Calculated properties

Q: What does SevenNet-0+D3(BJ) (machine-learned potential) give for CaZnOSe (space group P63mc) (on the lattice of CaZnOS) (remark: without LO-TO splitting)?
A: The highest-frequency Γ mode without LO–TO splitting is 601 1/cm.

Task: estimate the r²SCAN result for Rb2SCl6 (space group #225) (remark: without LO-TO splitting).
Answer: highest-frequency Γ mode without LO–TO splitting 342 1/cm

Task: estimate the r²SCAN result for Ca4OS3 (space group #31) (remark: without LO-TO splitting).
Answer: highest-frequency Γ mode without LO–TO splitting 380 1/cm

Task: estimate the GGA-PBEsol result for Pb2ZnSeS2 (space group #15) (at the lattice parameters of Pb2SnSeS2) (remark: without LO-TO splitting).
Answer: highest-frequency Γ mode without LO–TO splitting 227 1/cm

Task: estimate the HSE result for SrHSCl (space group #186) (remark: without LO-TO splitting).
Answer: highest-frequency Γ mode without LO–TO splitting 2738 1/cm

Task: estimate the HSE result for AuSnSb (space group P3m1) (at 1.5 GPa) (remark: without LO-TO splitting).
Answer: highest-frequency Γ mode without LO–TO splitting 135 1/cm

Task: estimate the GGA-PBEsol result for InGa2AlSb2As2 (space group Cm) (-1% uniaxial strain along [001]) (remark: without LO-TO splitting).
Answer: highest-frequency Γ mode without LO–TO splitting 338 1/cm

Task: estimate the GGA-PBEsol result for CdHg2MgTe4 (space group I-4) (remark: without LO-TO splitting).
Answer: highest-frequency Γ mode without LO–TO splitting 245 1/cm

Q: What does GFN1-xTB (tight binding) give for titanium trisulphide (space group #63) (+1.5% (010) biaxial strain) (remark: doubtful: it relaxed to a cell whose proportions differ from the given one's by over 8%; without LO-TO splitting)?
A: The highest-frequency Γ mode without LO–TO splitting is 502 1/cm.
Experimentally, unstrained TiS3 (monoclinic, P21/m) has a highest zone-centre phonon of 556 cm⁻¹ (300 K, Raman spectroscopy).

Q: What does BLYP+D3 give for elemental fluorine (space group #166) (6 GPa) (remark: doubtful: the pseudopotential, basis or grid may have caused an error; without LO-TO splitting)?
A: The highest-frequency Γ mode without LO–TO splitting is 897 1/cm.

Q: What does r2SCAN+D3(BJ)-ATM give for K2AlF5 (space group P4/mmm) (remark: without LO-TO splitting)?
A: The highest-frequency Γ mode without LO–TO splitting is 641 1/cm.

Task: estimate the GGA-PBEsol result for barium zirconium titanium nitride (Ba2ZrTiN4) (space group #82) (at the lattice parameters of Ba2HfZrN4) (remark: without LO-TO splitting).
Answer: highest-frequency Γ mode without LO–TO splitting 777 1/cm

Q: What does MACE-MPA-0 (machine-learned potential) give for AlGeTe2 (space group #166) (remark: without LO-TO splitting)?
A: The highest-frequency Γ mode without LO–TO splitting is 204 1/cm.

Q: What does CHGNet 0.3.0 (machine-learned potential) give for RbNiPF6 (space group #143) (remark: without LO-TO splitting)?
A: The highest-frequency Γ mode without LO–TO splitting is 675 1/cm.

Q: What does GGA-PBEsol give for the Sr-Pt-Zn compound SrPt3Zn2 (space group #191) (remark: without LO-TO splitting)?
A: The highest-frequency Γ mode without LO–TO splitting is 259 1/cm.

Q: What does HSE give for Pd2Si (space group Immm) (remark: without LO-TO splitting)?
A: The highest-frequency Γ mode without LO–TO splitting is 302 1/cm.

Q: What does r²SCAN give for rubidium lithium rhodium bromide (Rb2LiRhBr6) (space group #164) (remark: without LO-TO splitting)?
A: The highest-frequency Γ mode without LO–TO splitting is 289 1/cm.

Task: estimate the HSE result for AgSeO3 (space group #11) (+1.5% (001) biaxial strain) (remark: without LO-TO splitting).
Answer: highest-frequency Γ mode without LO–TO splitting 879 1/cm

Q: What does r²SCAN give for Ga5PAsSb3 (space group R3m) (+1% uniaxial strain along [11-20]) (remark: without LO-TO splitting)?
A: The highest-frequency Γ mode without LO–TO splitting is 345 1/cm.

Q: What does GGA-PBEsol give for barium silicide (space group #212) (remark: without LO-TO splitting)?
A: The highest-frequency Γ mode without LO–TO splitting is 369 1/cm.
In the lab, BaSi2 (orthorhombic, Pnma) shows a highest zone-centre phonon of 486 cm⁻¹ (film, Raman microscopy).

Q: What does PET-MAD-S 1.6 (machine-learned potential) give for Ga5AlP3N3 (space group P3m1) (remark: without LO-TO splitting)?
A: The highest-frequency Γ mode without LO–TO splitting is 657 1/cm.

Q: What does HSE give for the Sr-Sc compound Sr2Sc (space group #166) (remark: without LO-TO splitting)?
A: The highest-frequency Γ mode without LO–TO splitting is 157 1/cm.

Task: estimate the PET-OMat-S (machine-learned potential) result for manganese bismuth iodide (Mn3BiI3) (space group #6) (remark: not the ground state; without LO-TO splitting).
Answer: highest-frequency Γ mode without LO–TO splitting 188 1/cm

Task: estimate the r²SCAN result for lithium calcium silver chloride (LiCa2AgCl6) (space group #146) (remark: without LO-TO splitting).
Answer: highest-frequency Γ mode without LO–TO splitting 249 1/cm